Task: estimate the r²SCAN+rVV10 result for ordered Ba₀.₅Sr₀.₅Br₂ (Pmc2₁, No. 26) (remark: without LO-TO splitting).
Answer: highest Γ-point phonon frequency 149 cm^-1

Q: What does r²SCAN+rVV10 give for HgTe2O5 (P21) (remark: without LO-TO splitting)?
A: The highest Γ-point phonon frequency is 760 cm^-1.

Task: estimate the r2SCAN result for Ta2O5 (C2/c) (remark: without LO-TO splitting).
Answer: highest Γ-point phonon frequency 997 cm^-1

Q: What does r²SCAN+rVV10 give for Mo₂O₆·H₂O (Cmc2₁, No. 36) (remark: without LO-TO splitting)?
A: The highest Γ-point phonon frequency is 3506 cm^-1.

Q: What does r2SCAN give for K₂Zr(PO₄)₂ (P3̄, No. 147) (remark: without LO-TO splitting)?
A: The highest Γ-point phonon frequency is 1186 cm^-1.

Q: What does r²SCAN+rVV10 give for GeSb₂Se₃S (R3m, No. 160) (remark: without LO-TO splitting)?
A: The highest Γ-point phonon frequency is 258 cm^-1.

Q: What does r2SCAN give for NbO2F (Pmma) (remark: without LO-TO splitting)?
A: The highest Γ-point phonon frequency is 939 cm^-1.

Task: estimate the r2SCAN result for Lu₂(CN₂)₃ (lutetium carbodiimide) (R32, No. 155) (remark: without LO-TO splitting).
Answer: highest Γ-point phonon frequency 2090 cm^-1
When Lu2(CN2)3 (R-3c) is measured, the highest zone-centre phonon is 2080 cm⁻¹ (infrared).

Task: estimate the r²SCAN+rVV10 result for KBC₄N₄ (I4₁/a, No. 88) (remark: without LO-TO splitting).
Answer: highest Γ-point phonon frequency 2299 cm^-1

Task: estimate the r2SCAN result for Rb2W4O13 (P2) (remark: without LO-TO splitting).
Answer: highest Γ-point phonon frequency 976 cm^-1

Task: estimate the r²SCAN+rVV10 result for Ba₂GeP₂ (P2₁/c, No. 14) (remark: without LO-TO splitting).
Answer: highest Γ-point phonon frequency 368 cm^-1

Q: What does r2SCAN give for LiNbS₂ (R3m, No. 160) (remark: without LO-TO splitting)?
A: The highest Γ-point phonon frequency is 444 cm^-1.

Q: What does r2SCAN give for ordered Zr₀.₅Ti₀.₅O₂ (Pc, No. 7) (remark: without LO-TO splitting)?
A: The highest Γ-point phonon frequency is 781 cm^-1.
In the lab, Zr0.5Ti0.5O2 (zirconium titanate, Zr/Ti disordered, Pbcn) shows a highest zone-centre phonon of 790 cm⁻¹ (powder, Raman spectroscopy).

Q: What does r2SCAN give for ordered NaGa₀.₅Al₀.₅SiO₄ (P2₁, No. 4) (remark: without LO-TO splitting)?
A: The highest Γ-point phonon frequency is 1086 cm^-1.

Task: estimate the HSE06 result for KAuSe (Cmcm, No. 63) (remark: without LO-TO splitting).
Answer: highest Γ-point phonon frequency 231 cm^-1

Task: estimate the r²SCAN+rVV10 result for CsPbClF₂ (I4mm, No. 107) (remark: without LO-TO splitting).
Answer: highest Γ-point phonon frequency 298 cm^-1